Calculated properties

wurtzite ZnS (space group P63mc) by HSE06@PBE -> computed band gap 3.20 eV; vs experimental value: band gap 3.91 eV (2H, 2 K, gap at Gamma)
HfPtS4 (space group P2/m), +1.6% biaxial strain in the (001) plane, other dimensions held by optB88-vdW -> hole mass (harmonic mean over directions) 0.606 m_e, energy relative to the unstrained cell 3.901 meV/atom, mean in-plane stress, positive in tension 1.826 GPa
CrTiNbN₃ (space group P3m1), +2% biaxial strain in the (11-20) plane by PBEsol -> volume 9.7 Å³/atom
MgZnSe2 (space group P3m1) by PBE+D3(BJ) -> volume 24.2 Å³/atom
TaVC₂ (space group R-3m) by PBE -> density of states within about 0.2 eV of the Fermi level 0.406 states/eV per atom, mean Fermi velocity 4.921 10⁵ m/s
AuCuV₂Se₄ (space group P-6m2), at 5 GPa by PBEsol -> density of states within about 0.2 eV of the Fermi level 0.434 states/eV per atom
beta1-K₂ThF₆ by r2SCAN -> lowest optical phonon at the zone centre (negative if imaginary) 68.11 cm⁻¹, mean electronic relative permittivity 2.259, long-wavelength refractive index (mean over directions) 1.503, birefringence (extraordinary less ordinary index) 0.036; vs experimental value: K2ThF6 (phase not stated): refractive index 1.488 (at 589 nm, middle principal value)
MnPt5Ni6 (space group P4/mmm) by PBEsol -> lattice constant a 2.677 Å, lattice constant c 21.15 Å, density 15.14 g/cm³, mean distance to the nearest neighbour 2.573 Å
ordered In₀.₅Ga₀.₅P (space group P3m1) by GW (G0W0 from LDA) -> computed smallest direct gap 1.041 eV; vs experimental value: In0.5Ga0.5P (alloy, F-43m): band gap 1.98 eV
silver perrhenate (space group I4₁/a) by SevenNet-l3i5 (machine-learned potential) -> volume 15.1 Å³/atom; vs experimental value: volume 14.18 Å³/atom (297 K, diffraction)
cesium hexabromoselenate (space group Fm-3m), +1% biaxial strain in the (001) plane, other dimensions held by PBEsol -> lowest optical phonon at the zone centre (negative if imaginary) 34.87 cm⁻¹, mean electronic relative permittivity 4.364, long-wavelength refractive index (mean over directions) 2.089, birefringence (extraordinary less ordinary index) 0.003
MgCdNF (space group P3m1), at 3 GPa by MACE-MPA-0 (machine-learned potential) (remark: without LO-TO splitting) -> top optical phonon 549 cm-1
Zr₄Nb₂N₃ (space group C2/m) by MACE-MPA-0 (machine-learned potential) -> energy of formation -1.14 eV/atom
SnTiC₂ (space group R-3m), -2.4% biaxial strain in the (0001) plane by PBE -> volume 11.7 Å³/atom
PtNi₃GeSi₃ (space group Pm), +2.4% biaxial strain in the (001) plane, other dimensions held by PBE -> density of states within about 0.2 eV of the Fermi level 0.315 states/eV per atom, energy relative to the unstrained cell 16.61 meV/atom, mean in-plane stress, positive in tension 7.824 GPa
Al4PAs2Sb (space group Pm), -1.5% biaxial strain in the (010) plane by PBEsol -> lowest optical phonon at the zone centre (negative if imaginary) 46.42 cm⁻¹
CuAgIn₅Sn (space group P4mm), at 1.5 GPa by r2SCAN (remark: doubtful) -> density of states within about 0.2 eV of the Fermi level 0.327 states/eV per atom
Sn2ZrTiO4S2 (space group I4mm) by MACE-MPA-0 (machine-learned potential) -> lowest optical phonon at the zone centre (negative if imaginary) 10.31 cm⁻¹
ZrSnS₄ (space group C2/m) by PBE+D3(BJ) -> mean distance from the Zr site to its 6 nearest neighbours 2.571 Å
TaNb₂WC₄ (space group Pmm2), +3% biaxial strain in the (001) plane by PBEsol -> volume 11.5 Å³/atom
ordered CdS₀.₅Se₀.₅ (space group R3m), +1% biaxial strain in the (0001) plane by Stillinger-Weber (force field) -> energy relative to the unstrained cell 2.016 meV/atom, mean in-plane stress, positive in tension 1.216 GPa
manganese dichloride (space group Fm-3m) by LDA+U (remark: not the ground state) -> net moment 1.67 μB/atom
ordered NiPtGe₀.₅Si₁.₅ (space group Pm) by PBEsol -> shortest distance from Ni to its first shell of neighbours 2.267 Å, longest distance from Ni to its first shell of neighbours 2.928 Å
HfMo2N3 (space group C2/m), -0.8% uniaxial strain along [010] by r2SCAN -> lattice constant a 12.50 Å, lattice constant b 2.932 Å, lattice constant c 7.646 Å, density 10.80 g/cm³, mean distance to the nearest neighbour 2.187 Å, shortest distance from Hf to its first shell of neighbours 2.186 Å